[HSE06+D3(BJ)] AsFS2Se3 (space group P1): effective mass of electrons = 0.75 m0
[HSE06 hybrid DFT] GaTi5 (space group Cmmm), uniaxial strain ∥ [001]: +2%: volume per atom = 17 Å³ per atom
[HISS] AlB2-type hafnium diboride (space group P6/mmm): mean density of states in a window of roughly ±0.4 eV centred on E_F = 0.083 states/eV per atom
[HSE06 hybrid DFT] Mg2O3Zn (space group Cc), (001) plane strained biaxially by +2.4%, remaining dimensions unchanged: calculated energy band gap = 3.9 eV
[DFT-LDA] CdHg2STe2 (space group P3m1): calculated energy band gap = 0.0 eV
[HSE06 hybrid DFT] CuInPd2 (space group P4/mmm): volume per atom = 15 Å³ per atom
[DFT (PBEsol)] In7N3As3Sb (space group Imm2), -2.4% uniaxial strain along [001], other dimensions held: softest optical mode frequency at q = 0 (negative if unstable) = 21.74 cm⁻¹
[r2SCAN+SOC] Cu2LiPtTi8 (space group C2/m): E_f = -0.2 eV atom⁻¹
[WC] LuNbO4 (lutetium niobate) (space group P4/nbm) (remark: doubtful: it includes the strain energy of another functional's geometry): E_f = -3.2 eV atom⁻¹
[HSE06 hybrid DFT] BaSbH (space group R3m): calculated smallest direct gap = 1.681 eV
[DFT (PBEsol)] LaPt2Ge2 (space group I4/mmm): volume per atom = 19 Å³ per atom
[TASK] In4GaP4Sb (space group Imm2): effective mass of electrons = 0.10 m0
[DFT (PBEsol)] Ti2NbIr (space group Ama2) (remark: without LO-TO splitting): highest phonon wavenumber at q = 0 (without LO–TO splitting) = 329 cm⁻¹
[HSE06 hybrid DFT] AgCl3 (space group R-3m) (remark: doubtful: two programs disagree under PBEsol): softest optical mode frequency at q = 0 (negative if unstable) = -132.9 cm⁻¹
[r2SCAN+D3(BJ)+SOC] CaSi2Zn (space group R-3m): Fermi velocity averaged over the Fermi surface = 7.294 10⁵ m/s
[DFT-LDA] AgRu7 (space group P4/mmm), keeping the AgCu7 lattice: calculated energy band gap = 0.0 eV
[PET-MAD-S 1.6 (machine-learned potential)] Ag3Au3NbS8Ta (space group C222): polycrystalline shear wave velocity = 1.576 km s⁻¹, θ_D^el = 174.8 K
[r2SCAN meta-GGA] scheelite-type hafnium silicate (space group I41/a), (110) plane strained biaxially by +2.4%, remaining dimensions unchanged (remark: without LO-TO splitting): highest phonon wavenumber at q = 0 (without LO–TO splitting) = 860 cm⁻¹ [experiment: unstrained HfSiO4 (I41/amd): highest zone-centre phonon 1022 cm⁻¹ (powder, Raman spectroscopy)]
[DFT-LDA] FeGeO3 (iron metagermanate) (space group Pmma): net magnetization = 0.8 Bohr magnetons per atom
[WC] BaCdO2 (space group P3121): E_f = -1.9 eV atom⁻¹
[non-SCC DFTB (tight binding)] c-boron nitride, uniaxial strain ∥ [001]: +3.6%: volume per atom = 7 Å³ per atom [experiment: unstrained BN (F-43m): volume 5.91 Å³/atom (diffraction)]
[DFT (PBEsol)] Mn5Si (space group Cmmm), 4 GPa: longest Mn–neighbour distance in the first coordination sphere = 2.392 angstrom, volume change = -1.478 %
[optB88-vdW] Sc3InO (space group Pmmm) (remark: doubtful: it includes the strain energy of another functional's geometry): E_f = -1.6 eV atom⁻¹
[BEEF-vdW] AtBiS (space group P21/m): E_f = -0.5 eV atom⁻¹
[PET-OMat-S (machine-learned potential)] Ag2LiNbS2Se2 (space group P2): Hill shear modulus = 11.13 GPa, Young's modulus (Voigt–Reuss–Hill average) = 27.74 GPa, maximum phonon frequency at Γ (simulation cell) = 416.8 cm⁻¹, mixing energy relative to LiAg2NbSe4 and LiAg2NbS4 in the P-42m structure = -1.806 meV atom⁻¹, Poisson's ratio (Voigt–Reuss–Hill average) = 0.247, longitudinal acoustic velocity (polycrystalline average) = 2.934 km s⁻¹
[DFT-LDA] Ti3S2Se4 (space group P3m1), +1% biaxial strain in the (0001) plane, other dimensions held: calculated energy band gap = 0.0 eV
[BEEF-vdW] VP (vanadium phosphide) (space group I41md), keeping the WP lattice: mean density of states in a window of roughly ±0.2 eV centred on E_F = 0.369 states/eV per atom, Fermi velocity averaged over the Fermi surface = 2.063 10⁵ m/s
[HISS] MoNi4 (space group I4/m): mean density of states in a window of roughly ±0.2 eV centred on E_F = 0.544 states/eV per atom
[DFT (PBEsol)] HfTiZn2 (space group Fm-3m): softest optical mode frequency at q = 0 (negative if unstable) = 171.9 cm⁻¹
[PET-MAD-S 1.6+D3(BJ) (machine-learned potential)] C6Ge2HfTi3 (space group P3m1): softest optical mode frequency at q = 0 (negative if unstable) = 50.24 cm⁻¹, directionally averaged lattice thermal conductivity κ_L at 300 K = 46.01 W/(m·K), 300 K lattice thermal conductivity (LTC) transverse to the c axis = 63.12 W/(m·K), lattice thermal conductivity parallel to c (300 K) = 11.78 W/(m·K), average lattice thermal conductivity of the isotopically pure crystal at 300 K = 58.99 W/(m·K)
[DFT (PBEsol)] MgPb2S3SnTe (space group Pm): bulk elastic modulus = 46 GPa
[HSE06 hybrid DFT] BaRh3Ga2 (space group P6/mmm) (remark: doubtful: differences from other cells or methods may come from unequal k-meshes, smearings or other settings): mean density of states in a window of roughly ±0.2 eV centred on E_F = 0.293 states/eV per atom